With rVV10, we obtain for O<sub>10</sub>PdPtSe<sub>4</sub> in P-1, #2 a volume of 14.8 Å^3/atom.
Calculations on a 2D sheet of Bi<sub>2</sub>Te<sub>3</sub> in R-3m, #166 (3L) with PBE+D3(BJ) yield an avg. NN distance r<sub>NN</sub> of 3.100 angstrom, a thickness d from the bottommost to the topmost atom of 27.81 angstrom and a mean interlayer distance of 10.14 angstrom.
With DFT (LDA), we obtain for CoGe<sub>3</sub>Ni<sub>2</sub>Si<sub>3</sub> in Imm2, #44 (remark: doubtful: it includes the strain energy of another functional's geometry) a heat of formation of -0.34 eV/atom.
Calculations on the (001) surface of fcc Fe in Fm-3m (3.5 Å film) with PW91 (remark: not the ground state) yield an electronic density of states near the Fermi level (within about 0.2 eV) of 0.944 states/eV per atom, a spin polarization around the Fermi energy of -54.67 % and a maximum local spin moment of 2.754 μ_B.
Calculations on a gold substitutional on mercury (AuHg) in CsCl-type HgLi (sublattice concentration 1/16) with SCAN (remark: doubtful: it includes the strain energy of another functional's geometry) yield an energy of substitution of -0.36 eV.
With vdW-DF, we obtain for an alpha-quartz O<sub>2</sub>Si(0001) slab (7.3 Å thick film) a surface energy σ of 2.37 J m⁻². Measurements on O2Si (quartz, P3121) find a mean surface energy of 0.78 J/m² (powder).
With DFT-PBE, we obtain for Li in Im-3m, #229 an electronic density of states near the Fermi level (within about 0.4 eV) of 0.490 states/eV per atom.
Calculations on GePt<sub>4</sub>Si<sub>3</sub> in Pm, #6 with optB88-vdW (remark: doubtful: it includes the strain energy of another functional's geometry) yield a heat of formation of -0.54 eV/atom.
Calculations on hexagonal delafossite CuO<sub>2</sub>Sc with DFT-PBEsol yield a lattice constant a of 3.199 angstrom, a lattice parameter c of 11.36 angstrom, a crystallographic density D<sub>x</sub> of 4.635 g/cm^3, an avg. NN distance r<sub>NN</sub> of 1.898 angstrom and a shortest interatomic contact of 1.829 angstrom. When CuO2Sc (P63/mmc) is measured, a = 3.217, c = 11.405 Å (200 K, diffraction).
With hybrid DFT (HSE06), we obtain for a (010)-cut slab of RuTe<sub>2</sub> (around 13 angstroms thick, outermost tellurium swapped out for sulfur) an electron affinity (EA) of 4.64 eV.
Calculations on MgCd4ZnSeS5 in Pm with MACE-MPA-0 (machine-learned potential) yield a bulk modulus B<sub>0</sub> of 51 GPa.
With HSE06@PBE, we obtain for β-N<sub>4</sub>Si<sub>3</sub> in P6<sub>3</sub>/m, #176 a calculated maximum gap around the Fermi energy of 5.762 eV and a calculated E<sub>LUMO</sub> − E<sub>HOMO</sub> of 5.762 eV. In the lab, N4Si3 (amorphous) shows a band gap of 5.0 eV (approximate value).
With DFT (r2SCAN), we obtain for a neutral Ta vacancy (site 1 of 2) in Ta2Mo2AsP3 in Cm (24-atom cell) an electronic density of states near the Fermi level (within about 0.4 eV) of 0.352 states/eV per atom.
With MACE-MPA-0 (machine-learned potential), we obtain for a Ge<sub>3</sub>Si(11-20) slab in P3m1, #156 (8.0 Å layer with hydrogen surface passivation) a surface formation energy with respect to the bulk and H<sub>2</sub> molecules of 0.245 J m⁻².
With DFT-PBEsol, we obtain for a CoCu(11-20) slab in P-6m2, #187 (8.6 Å thick film) a surface energy σ of 2.34 J m⁻².
With DFT (r2SCAN), we obtain for a 2D sheet of FeMnSSe in Pmm2, #25 (1 monolayer) a calculated E<sub>g</sub> of 0.00 eV.
Calculations on a HfO<sub>4</sub>Sn(010) slab in P2<sub>1</sub>/m, #11 (3.4 Å thick film) with DFT-PBEsol yield an E<sub>vac</sub> − E<sub>VBM</sub> of 7.80 eV.
With DFT-PBEsol, we obtain for the (10-11) surface of Ta2VN3 in P-62m (9.6 Å film) a work function of 3.91 eV.
With PW91, we obtain for a GaO<sub>4</sub>P(100) slab in I-4, #82 (9.9 Å thick film) an E<sub>vac</sub> − E<sub>VBM</sub> of 8.56 eV.
Calculations on a neutral zirconium monovacancy (VZr) in scheelite-type O<sub>4</sub>SiZr (24 atoms per supercell, pure elements as reference) with PET-OMat-S (machine-learned potential) yield a formation energy E<sub>f</sub> of 16.29 eV.
With DFT-PBE, we obtain for a neutral zirconium monovacancy (VZr) in HfO<sub>8</sub>TiZr<sub>2</sub> in P-42m, #111 (24 atoms per supercell, pure elements as reference) a formation energy E<sub>f</sub> of 16.31 eV.
Calculations on a Pt(111) slab in Fm-3m, #225 (11.5 Å thick film) with DFT-PBE yield an avg. NN distance r<sub>NN</sub> of 2.794 angstrom, an extent of the slab's atomic coordinates along the surface normal of 9.156 angstrom and a shortest interatomic contact of 2.787 angstrom.
With WC, we obtain for a BaCsI<sub>3</sub>(100) slab in Pnma, #62 (9.1 Å thick film) an electron affinity (EA) of 1.68 eV.
Calculations on Heusler AlCo<sub>2</sub>V with r2SCAN+rVV10 yield an electronic density of states near the Fermi level (within about 0.4 eV) of 0.361 states/eV per atom and a maximum local spin moment of 1.125 μ_B. In the lab, AlCo2V (Fm-3m) shows an ordered moment of 0.92 μB (for Co).
Calculations on Sb2SeTe2 in R3m with PBEsol+D3(BJ) yield a heat of formation of -0.16 eV/atom.
Calculations on SnGeO2 in P4mm with r2SCAN+rVV10 yield a G<sub>H</sub> of 29.12 GPa, a Young's modulus (Voigt–Reuss–Hill average) of 73.68 GPa, a mixing energy relative to SnO and GeO in the P4/nmm structure of 18.59 meV per atom and a VRH Poisson's ratio of 0.265.
With WC, we obtain for a CoFe<sub>3</sub>(010) slab in Cmmm, #65 (8.1 Å thick film) an electronic density of states near the Fermi level (within about 0.2 eV) of 0.919 states/eV per atom, a spin polarization around the Fermi energy of -48.54 % and a maximum local spin moment of 2.762 μ_B.
Calculations on an Al<sub>2</sub>B<sub>3</sub>N<sub>5</sub>(100) slab in C2, #5 (9.4 Å thick film) with HSE06@PBE yield an electron affinity (EA) of 1.57 eV.
Calculations on a BrCs<sub>4</sub>P(11-20) slab in R-3m, #166 (15.6 Å thick film) with DFT-PBE yield an electron affinity (EA) of 1.88 eV.
Calculations on a FeB-type BTi(001) slab (9.1 Å thick film) with PET-OMAD-S (machine-learned potential) yield a surface energy σ of 3.10 J m⁻².
With DFT (r2SCAN), we obtain for a chlorine substitutional on boron (Cl<sub>B</sub>) in B<sub>2</sub>SiV<sub>5</sub> T2 phase (25% Cl doping) a lattice constant a of 5.871 angstrom, a lattice parameter c of 10.64 angstrom, a mean distance between the dopant and the closest atom of 2.300 angstrom and a relative change in volume per atom of 3.251 %.
Calculations on substitutional bismuth (BiSi) in c-Si (sublattice concentration 1/32) with TPSS yield a calculated maximum gap around the Fermi energy of 0.300 eV and a calculated E<sub>LUMO</sub> − E<sub>HOMO</sub> of 0.000 eV. As measured, undoped Si (diamond structure, Fd-3m) has a band gap of 1.1 eV (0 K).